Simulation summary

With SevenNet-l3i5 (machine-learned potential), we obtain for InNi6Mn (space group P4/mmm) an elastic stiffness c44 of 91.62 GPa, a Poisson's ratio (Voigt–Reuss–Hill average) of 0.333, a longitudinal wave velocity of the polycrystalline aggregate of 5.042 km/s, a transverse acoustic velocity v_T in polycrystalline form of 2.525 km/s and a Debye temperature derived from elastic moduli of 369.6 K. With PET-MAD-S 1.6 (machine-learned potential), we obtain for Fr3RbK2Bi2 (space group P3m1) an elastic stiffness c44 of 5.74 GPa, a Poisson's ratio (Voigt–Reuss–Hill average) of 0.280, a longitudinal wave velocity of the polycrystalline aggregate of 1.872 km/s, a transverse acoustic velocity v_T in polycrystalline form of 1.035 km/s and a Debye temperature derived from elastic moduli of 91.47 K. Calculations on Ni3PtFe2Mn2 (space group I4mm) with PET-OMat-S (machine-learned potential) yield an elastic stiffness c44 of 102.6 GPa, a Poisson's ratio (Voigt–Reuss–Hill average) of 0.292, a longitudinal wave velocity of the polycrystalline aggregate of 4.788 km/s, a transverse acoustic velocity v_T in polycrystalline form of 2.596 km/s and a Debye temperature derived from elastic moduli of 372.4 K. With PET-OMat-S (machine-learned potential), we obtain for Mg2CaGe2 (space group I4/mmm) an elastic stiffness c44 of 16.09 GPa, a Poisson's ratio (Voigt–Reuss–Hill average) of 0.298, a longitudinal wave velocity of the polycrystalline aggregate of 4.687 km/s, a transverse acoustic velocity v_T in polycrystalline form of 2.515 km/s and a Debye temperature derived from elastic moduli of 295.6 K. With MACE-MPA-0 (machine-learned potential), we obtain for Al4Ni3Ru (space group P4/mmm) an elastic stiffness c44 of 117.3 GPa, a Poisson's ratio (Voigt–Reuss–Hill average) of 0.300, a longitudinal wave velocity of the polycrystalline aggregate of 6.690 km/s, a transverse acoustic velocity v_T in polycrystalline form of 3.576 km/s and a Debye temperature derived from elastic moduli of 513.5 K. Calculations on GaInCu2Ag2Sc2 (space group P-4m2) with PET-MAD-S 1.6 (machine-learned potential) yield an elastic stiffness c44 of 53.33 GPa, a Poisson's ratio (Voigt–Reuss–Hill average) of 0.343, a longitudinal wave velocity of the polycrystalline aggregate of 4.191 km/s, a transverse acoustic velocity v_T in polycrystalline form of 2.047 km/s and a Debye temperature derived from elastic moduli of 266.8 K. Calculations on In3Ga4P3As4 (space group R3m) with PET-OMat-S (machine-learned potential) yield an elastic stiffness c44 of 29.56 GPa, a Poisson's ratio (Voigt–Reuss–Hill average) of 0.258, a calculated Vickers hardness (empirical relation) of 4.998 GPa, a longitudinal wave velocity of the polycrystalline aggregate of 4.586 km/s, a transverse acoustic velocity v_T in polycrystalline form of 2.619 km/s and a Debye temperature derived from elastic moduli of 296.4 K. Calculations on AlMg4Se5 (space group I4/mmm) with PET-OMAD-S (machine-learned potential) yield an elastic stiffness c44 of 37.00 GPa, a Poisson's ratio (Voigt–Reuss–Hill average) of 0.232, a longitudinal wave velocity of the polycrystalline aggregate of 5.172 km/s, a transverse acoustic velocity v_T in polycrystalline form of 3.056 km/s and a Debye temperature derived from elastic moduli of 371.0 K. Calculations on Hg6STe5 (space group P3m1) with Stillinger-Weber (force field) yield an elastic stiffness c44 of 13.80 GPa, a Poisson's ratio (Voigt–Reuss–Hill average) of 0.348, a longitudinal wave velocity of the polycrystalline aggregate of 2.865 km/s, a transverse acoustic velocity v_T in polycrystalline form of 1.382 km/s and a Debye temperature derived from elastic moduli of 145.6 K. With EAM (force field), we obtain for Co3Pd2Ni3 (space group P3m1) an elastic stiffness c44 of 46.58 GPa, a Poisson's ratio (Voigt–Reuss–Hill average) of 0.344, a longitudinal wave velocity of the polycrystalline aggregate of 4.905 km/s, a transverse acoustic velocity v_T in polycrystalline form of 2.390 km/s and a Debye temperature derived from elastic moduli of 347.6 K. With r²SCAN, we obtain for Ga3PAs2 (space group I-4m2) (using the In3PAs2 cell parameters) an elastic stiffness c44 of 34.73 GPa, a Poisson's ratio (Voigt–Reuss–Hill average) of -0.023, a longitudinal wave velocity of the polycrystalline aggregate of 4.040 km/s, a transverse acoustic velocity v_T in polycrystalline form of 2.889 km/s and a Debye temperature derived from elastic moduli of 308.2 K. Calculations on WTi2SiC4 (space group P3m1) with PET-OMat-S (machine-learned potential) yield an elastic stiffness c44 of 47.46 GPa, a Poisson's ratio (Voigt–Reuss–Hill average) of 0.349, a longitudinal wave velocity of the polycrystalline aggregate of 6.662 km/s, a transverse acoustic velocity v_T in polycrystalline form of 3.209 km/s and a Debye temperature derived from elastic moduli of 462.3 K. In the lab, NbFeSb (F-43m) shows a Debye temperature of 375 K (polycrystal, calorimetric, C/T vs T² fit below 11 K). Calculations on NbFeSb (space group P63mc) with SevenNet-0 (machine-learned potential) yield an elastic stiffness c44 of 38.86 GPa, a Poisson's ratio (Voigt–Reuss–Hill average) of 0.389, a longitudinal wave velocity of the polycrystalline aggregate of 4.752 km/s, a transverse acoustic velocity v_T in polycrystalline form of 2.027 km/s and a Debye temperature derived from elastic moduli of 264.2 K. With MACE-MPA-0 (machine-learned potential), we obtain for CrCo4Al3 (space group P4/mmm) an elastic stiffness c44 of 138.2 GPa, a Poisson's ratio (Voigt–Reuss–Hill average) of 0.279, a longitudinal wave velocity of the polycrystalline aggregate of 6.761 km/s, a transverse acoustic velocity v_T in polycrystalline form of 3.740 km/s and a Debye temperature derived from elastic moduli of 548.6 K. Calculations on In4AgI5 (space group R-3m) with HSE06 yield an elastic stiffness c44 of 8.53 GPa. With PET-OMAD-S (machine-learned potential), we obtain for Mo3V4 (space group I4/mmm) an elastic stiffness c44 of 26.20 GPa, a Poisson's ratio (Voigt–Reuss–Hill average) of 0.396, a longitudinal wave velocity of the polycrystalline aggregate of 5.631 km/s, a transverse acoustic velocity v_T in polycrystalline form of 2.340 km/s and a Debye temperature derived from elastic moduli of 327.7 K.